Calculated properties

Calculations on double perovskite Ca2CrReO6 with r²SCAN+U yield a bulk modulus of 188 GPa.

With DFT (r2SCAN), we obtain for Ca2IrZn3 (R-3m, No. 166) a bulk modulus of 84 GPa.

Calculations on YbMn2Ge2 (I4/mmm, No. 139) with DFT (r2SCAN) yield a bulk modulus of 71 GPa.

Calculations on trimagnesium diantimonide (R-3c, No. 167) with r²SCAN+rVV10 yield a bulk modulus of 40 GPa. When Mg3Sb2 (trigonal CaAl2Si2-type, P-3m1) is measured, the bulk modulus is 38 GPa (300 K, equation of state fit to powder XRD).

With DFT (r2SCAN), we obtain for Sr2RhPd3Ga4 (P-4m2, No. 115) a bulk modulus of 92 GPa.

Calculations on SrNi2Cu (R3m) with DFT (r2SCAN) yield a bulk modulus of 75 GPa.

Calculations on CuSbSe (Pnma) with DFT (r2SCAN) yield a bulk modulus of 58 GPa.

With DFT (r2SCAN), we obtain for Co3RuAl4 (P4/mmm, No. 123) a bulk modulus of 182 GPa.